DFT results

LDA+U predicts that CuInSe2 (I-42m) has a single-crystal elastic constant C33 of 34.26 GPa, a single-crystal elastic constant C44 of 6.61 GPa and a Poisson's ratio (Voigt–Reuss–Hill average) of 0.322. As measured, CuInSe2 (I-42d) has a Poisson's ratio of 0.35 (polycrystal, 295 K, from pulse-echo speeds of sound).
r²SCAN predicts that neutral antisite tungsten on the tantalum sublattice in tantalum niobium tungsten carbide TaNb2WC3 (R3m) (28-atom cell, from the pure elements) has a ΔEf of 0.84 eV.
GGA-PBEsol predicts that a (100)-oriented surface of barium strontium iron oxide Ba2SrFeO6 (I4/m) (8.8 Å film) has an electron work function of 4.59 eV.
OFR2 gives ordered Sc0.625In0.375N (Fmm2) a calculated largest energy gap near the Fermi level of 1.555 eV and a calculated energy gap between occupied and unoccupied states of 1.555 eV.
HSE gives an oxygen dopant on a nitrogen site (site 4 of 5) in C2HfN5Zr6 (Imm2) (1 in 10) an electronic density of states near the Fermi level (within about 0.4 eV) of 0.226 states/eV per atom.
SOGGA predicts that a (11-20)-oriented surface of magnesium silver chloride MgAgCl3 (R-3) (13.0 Å film) has an electron affinity of 4.12 eV.
r²SCAN predicts that a (110)-oriented surface of magnesium copper oxide Mg4CuO5 (I4/mmm) (8.4 Å film) has an electron work function of 3.46 eV.
DFT-LDA gives the intermetallic Pt2NiCu9 (0001) surface (P-3m1) (6.3 Å film) (remark: doubtful) an electron work function of 5.41 eV.
SG4 predicts that neutral hydrogen in an interstitial position in intermetallic ZrPd5Ag2 (I4/mmm) (32-atom cell) has an electronic density of states near the Fermi level (within about 0.4 eV) of 0.366 states/eV per atom.
optB88-vdW gives NbS2Se2W (Cm) an electronic density of states near the Fermi level (within about 0.4 eV) of 0.433 states/eV per atom.
DFT-LDA predicts that a neutral Ga vacancy (site 3 of 4) in InGa4N5 (Cm) (30-atom cell) has a net μ_spin per cell of 3 Bohr magnetons and a highest spin magnetic moment among all atomic sites of 0.714 Bohr magnetons.
GGA-PBEsol gives a thin film exposing the (001) face of intermetallic TaRh2 (about 12 Å thick, with Co for the outermost Rh) an avg. NN distance rNN of 2.524 Å, a thickness excluding van der Waals radii of 10.46 Å and a separation between a replacement atom and the closest atom in the rest of the thin film of 2.324 Å.
r²SCAN predicts that a (001)-oriented surface of gold aluminum sulfide AuAlS2 (C2/c) (11.7 Å film) has a γ_surf of 0.36 J/m².
GGA-PBEsol gives a neutral Ru vacancy in Zr5RuSb3 (P63/mcm) (36-atom cell, from the pure elements) a ΔEf of 0.37 eV.
BLYP predicts that a rhenium dopant on a niobium site in wolframite InNbO4 (1 in 4) has a net μ_spin per cell of 2 Bohr magnetons and a highest spin magnetic moment among all atomic sites of 1.254 Bohr magnetons.
r2SCAN0 predicts that an arsenic dopant on a sulfur site (next to 2 Cd and 2 Zn) in ordered Cd0.25Zn0.75S (P-4m2) (12.5% As) (remark: doubtful) has a calculated largest energy gap near the Fermi level of 2.080 eV, a net μ_spin per cell of 0.333 Bohr magnetons and a highest spin magnetic moment among all atomic sites of 0.113 Bohr magnetons. Measurements on Cd0.25Zn0.75S (alloy, P63mc) find a band gap of 3.2 eV (film, optical absorption).
HSE predicts that the (001) surface of TiNb4 (C2/m) (8.3 Å film) has an electronic density of states near the Fermi level (within about 0.2 eV) of 0.983 states/eV per atom.
HSE predicts that Cr4Ni (Fmmm) (remark: doubtful: it includes the strain energy of another functional's geometry) has a formation energy of 0.94 eV atom⁻¹.
r²SCAN predicts that the (110) surface of Rh5Pt3 (P4/mmm) (5.7 Å film) has a calculated Eg of 0.00 eV.
PET-OMat-S (machine-learned potential) gives intermetallic Rh4CoNi4 (I4/mmm) a formation energy of 0.04 eV atom⁻¹.
GGA-PBEsol predicts that the intermetallic AgCu (001) surface (P2_1/m) (6.0 Å film) has a γ_surf of 1.35 J/m².
SevenNet-0 (machine-learned potential) predicts that a neutral aluminum monovacancy (site 3 of 6) in intermetallic Ti4NiAgAl6 (Imm2) (24-atom cell, from the pure elements) (remark: doubtful: it relaxed to a cell whose proportions differ from the given one's by over 8%) has a ΔEf of 1.64 eV.
DD-RSH-CAM predicts that a neutral O vacancy (site 5 of 6) in Rb3VCO8 (Cm) (26-atom cell) has a calculated largest energy gap near the Fermi level of 7.432 eV and a calculated energy gap between occupied and unoccupied states of 7.432 eV.
r2SCAN+D3(BJ) gives a neutral Cl vacancy in ZrCl2I2 (P2/c) (30-atom cell, from the pure elements) a ΔEf of 4.01 eV.